Simulation summary

Task: estimate the HSE12s+SOC result for GaCuNiLa (space group R3m, rhombohedral).
Answer: calculated bandgap energy 0.00 eV

Q: What does LDA give for SnTi₂GeO₈ (space group Cmmm, orthorhombic) (cell parameters taken from Hf₂SnGeO₈)?
A: The calculated bandgap energy is 1.09 eV.

Q: What does WC give for ordered Cs₀.₄Li₀.₆I (space group C2/m, monoclinic) (at 2 GPa)?
A: The calculated bandgap energy is 3.76 eV.

Q: What does r²SCAN-L give for ordered Ge₀.₈Sn₀.₂ (space group C2/m, monoclinic)?
A: The calculated bandgap energy is 0.00 eV.

Q: What does HISS give for Rh₅Ti (space group Cmmm, orthorhombic) (at 15 GPa)?
A: The calculated bandgap energy is 0.00 eV.

Task: estimate the HSE06 result for MgNiRuZr (space group F-43m, cubic).
Answer: calculated bandgap energy 0.00 eV

Task: estimate the HSE06 result for WIn₆O₁₂ (space group R-3, rhombohedral) ((0001) plane strained biaxially by +1.5%).
Answer: calculated bandgap energy 3.57 eV

Q: What does HSE06 give for ZnHg₃S₃Se (space group Pm, monoclinic)?
A: The calculated bandgap energy is 0.69 eV.

Task: estimate the evGW0@r²SCAN result for Mg3ZnS2Se2 (space group R3m).
Answer: calculated bandgap energy 4.04 eV

Task: estimate the HSE06 result for ordered In₀.₅Ga₀.₅N (space group P3m1, trigonal).
Answer: calculated bandgap energy 1.47 eV
Experiment gives In0.5Ga0.5N (alloy, wurtzite, P63mc) a band gap of 1.75 eV (film, 295 K, optical absorption).

Q: What does GW (G₀W₀@HSE06) give for Zn2CdHgS3Se (space group Pm) (-1.2% biaxial strain in the (001) plane)?
A: The calculated bandgap energy is 1.85 eV.

Q: What does HSE03 give for L12 GaFe₃ ((001) plane strained biaxially by +2%)?
A: The calculated bandgap energy is 0.00 eV.